Computed values

We ran PET-OMAD-S (machine-learned potential) on Ge₄MgTe₁₂Zn₃ (Pm, monoclinic) and found that its highest Γ-point phonon frequency of the simulation cell is 257.5 cm^-1.

Measurements on WN (phase not stated) find a work function of 5 eV. When the (10-10) surface of WN (P63mc) (7.5 Å film) is calculated with PBE, the electron work function is 4.4 eV.

Measurements on Sb (R-3m) find a work function of 4.55 eV (polycrystal, preferred literature value). When the (0001) surface of rhombohedral Sb (R-3m) (18.4 Å film) is calculated with PBEsol, the electron work function is 4.3 eV.

When GeO₄Sn (Cmmm, orthorhombic) is calculated with PBE0@PBE, the calculated electronic band gap is 3.2 eV.

As measured, BFe (Pnma) has a volume of 8.23 Å³/atom (300 K, diffraction). We ran PBEsol on BFe (Cmcm, orthorhombic) and found that its V/N is 8 A^3/atom.

When a (11-20)-oriented surface of CNNb₂ (P3m1, trigonal) (4.9 Å film) is calculated with PBE (remark: doubtful: it includes the strain energy of another functional's geometry), the E_surf is 1.4 J m⁻².

We ran LDA on the (111) surface of Au (Im-3m) (16.2 Å film) and found that its density of electronic states g(E) within roughly 0.2 eV on either side of the Fermi level is 0.241 states/eV per atom.

When a nanosheet of InS₂Sb₃SeTe₃ is calculated with revPBE (remark: doubtful), the ionisation energy is 5.4 eV.

Experimentally, Al2EuSi2 (P-3m1) has a volume of 21.98 Å³/atom (293 K, diffraction). We ran PBE on Al₂EuSi₂ (P-3m1, trigonal) and found that its V/N is 21 A^3/atom.

When Si on the As site (SiAs) (site 2 of 2) in Al₅As₃InP₃ (Cm, monoclinic) (11.1% Si) is calculated with HSE06 (remark: doubtful), the total spin magnetic moment of the cell is 0.498 Bohr magnetons and the maximum site-projected spin moment is 0.069 Bohr magnetons.

We ran PBEsol on a neutral C monovacancy (VC) (site 2 of 6) in C₂HfSi (P3m1, trigonal) (36-atom cell) and found that its mean radial shift ⟨Δr⟩ of the defect's first neighbours (negative if inward) is 0.041 Å and its maximum atomic displacement in the host lattice is 0.205 Å.

When the (100) surface of TaNbN2 (Imm2) (7.4 Å film) is calculated with r2SCAN, the density of electronic states g(E) within roughly 0.2 eV on either side of the Fermi level is 0.448 states/eV per atom.